Q: What does PET-OMAD-S (machine-learned potential) give for the (101) surface of Ti5In4Al in P4/mmm (8.7 Å film)?
A: The surface energy σ is 1.66 J/m².

Q: What does DFT-HSE06 give for In2Ga2STe5 in Cm?
A: The calculated E_g (direct) is 0.756 eV.

Task: estimate the DFT-HSE06 result for a neutral oxygen vacancy (V_O) (3-fold site) in Na4AuCoO5 in Cmcm, no. 63 (44-atom cell).
Answer: calculated HOMO-LUMO gap 0.529 eV, net μ_spin per cell 14 μB and largest local spin magnetic moment μ_spin 2.948 μB

Q: What does DFT-PBEsol give for Pb6SeS5 in P-62m, no. 189 (remark: doubtful: the cell and its end members may not have kept one structure)?
A: The excess enthalpy over a mechanical mixture of P63/mmc PbS and P63/mmc PbSe is 3.267 meV/atom.

Q: What does DFT-HSE06 give for the (110) face of Hf3Ru2Ir in P4/mmm, no. 123 (9.2 Å film) (remark: doubtful)?
A: The vacuum work function is 4.41 eV.

Q: What does HSE06+D3(BJ) give for an atomically thin sheet of IrSnSe4 in C2/m, no. 12 (1 layer)?
A: The D(E) averaged from about 0.2 eV below to about 0.2 eV above E_F is 0.492 states/eV per atom.

Task: estimate the DFT-r2SCAN result for gallium on the silicon site (Ga_Si) (next to 6 Pt and 3 Zr) in Zr3Pt4Si4 in C2/m, no. 12 (1 in 12).
Answer: D(E) averaged from about 0.4 eV below to about 0.4 eV above E_F 0.320 states/eV per atom

Task: estimate the RS-DDH result for CaInClBr2 in Cmcm, no. 63.
Answer: calculated largest gap near E_F 4.742 eV and calculated HOMO-LUMO gap 4.742 eV

Q: What does r2SCAN+rVV10 give for cadmium on the germanium site (Cd_Ge) in Ge2As2Te5 in P-3m1, no. 164 (1 in 8)?
A: The a-axis length is 4.117 Å, the length of lattice vector c is 16.79 Å, the mean dopant–neighbour distance over the 6 closest atoms is 2.977 Å and the relative change in volume per atom is -0.360 %.

Q: What does SOGGA give for the (110) face of IrRh3 in Pmmm, no. 47 (8.8 Å film)?
A: The calculated band gap is 0.00 eV.

When TiPt3 (Pm-3m) is measured, the work function is 5.02 eV (single crystal, (111) face, ultraviolet photoelectron spectroscopy).
Task: estimate the mTASK result for the (311) face of Cu3Au-type TiPt3 (7.1 Å film).
Answer: vacuum work function 4.54 eV

Q: What does PET-OMat-S (machine-learned potential) give for Na2Sb2Se3S in Pm, no. 6?
A: The S-wave velocity of the polycrystalline material is 2.055 km s⁻¹ and the Debye characteristic temperature from elastic data is 230.2 K.

Task: estimate the DFT-PBEsol result for Hg2Zn3S2Te3 in Imm2, no. 44.
Answer: volume per atom 26.7 A^3/atom

Q: What does DFT-PBEsol give for the (100) face of Sc2Se2Te in Immm, no. 71 (5.9 Å film)?
A: The conduction band minimum below the vacuum level is 4.52 eV.

Q: What does SevenNet-l3i5+D3(BJ) (machine-learned potential) give for CsLiTeBr4Cl2 in C2, no. 5?
A: The E_form is -1.25 eV per atom.

Experiment gives SmFeO3 (Pnma) a volume of 11.64 Å³/atom (296 K, diffraction).
Task: estimate the DFT-PBEsol result for SmFeO3 in Pnma, no. 62.
Answer: volume per atom 10.7 A^3/atom